Computed values

compound	space group	system	measured	theory	remark	result
barium lutetium tantalate	Fm-3m	-	-	r²SCAN+rVV10	-	calculated band-gap energy 3.92 eV
wurtz-stannite AgCd2GaS4	-	-	-	r²SCAN	-	formation energy from the elements -0.74 eV atom⁻¹
BaLaZn2Si2	P-3m1	-	-	HSE06	-	elastic stiffness coefficient c33 99.04 GPa; elastic stiffness coefficient c44 38.77 GPa; νH 0.198; longitudinal wave velocity of the polycrystalline aggregate 4.843 km s⁻¹; transverse sound velocity vt of the polycrystalline aggregate 2.974 km s⁻¹; Debye characteristic temperature from elastic data 335.2 K
Mg3ZnSe4	Cmmm	-	-	vdW-DF3-opt2	-	formation energy from the elements -1.06 eV atom⁻¹
tetragonal manganese mononitride	-	(001) plane strained biaxially by +0.8%	-	optPBE-vdW	-	net magnetic moment μ 0.00 μB per atom
Al2PSb	P3m1	-1.5% uniaxial strain along [11-20]	-	r²SCAN	-	⟨ε⊥⟩ 0.341 %
Zr3SiO	Cmcm	-	-	LDA	-	electronic DOS in a window of about ±0.2 eV centered on the Fermi energy 0.377 states/eV per atom
RhPt2NiAl4	Cmmm	-	-	MS-B86bl	-	electronic DOS in a window of about ±0.2 eV centered on the Fermi energy 0.400 states/eV per atom
manganese phosphide	Cmcm	-	MnP (Pnma): volume = 12.34 Å³/atom (diffraction)	SevenNet-l3i5 (machine-learned potential)	doubtful: it relaxed to a cell whose proportions differ from the given one's by over 8%	volume 11.6 Å³/atom
Cu4TiTeS3	Cm	-	-	HSE06	-	volume 19.3 Å³/atom
zinc metagermanate	Amm2	under uniaxial strain of +0.8% in the [010] direction	-	rigid-ion Morse (force field)	-	volume 14.0 Å³/atom
BaCu2O2	I41/amd	external pressure of 6 GPa	-	PET-MAD-S 1.6 (machine-learned potential)	-	orientation-averaged phonon thermal conductivity at 300 K 2.075 W/mK; κL perpendicular to c at 300 K 2.308 W/mK; c-axis lattice thermal conductivity at 300 K 1.609 W/mK; Tr(κL)/3 at 300 K with zero isotopic mass variance 2.081 W/mK
WNbS2Se2	P3m1	-	-	r²SCAN+D3(BJ)	-	electronic DOS in a window of about ±0.2 eV centered on the Fermi energy 0.468 states/eV per atom
W2Ru	P4/mmm	same cell size and shape as Ta2Ru	-	HSE06	-	calculated band-gap energy 0.00 eV
Sc2O	P63mc	same cell size and shape as Sc2N	-	HSEsol	-	electronic DOS in a window of about ±0.2 eV centered on the Fermi energy 0.677 states/eV per atom
Bi2Ge2O7	C2/m	at 12 GPa	-	r²SCAN	without LO-TO splitting	highest optical phonon frequency at Γ 892 cm^-1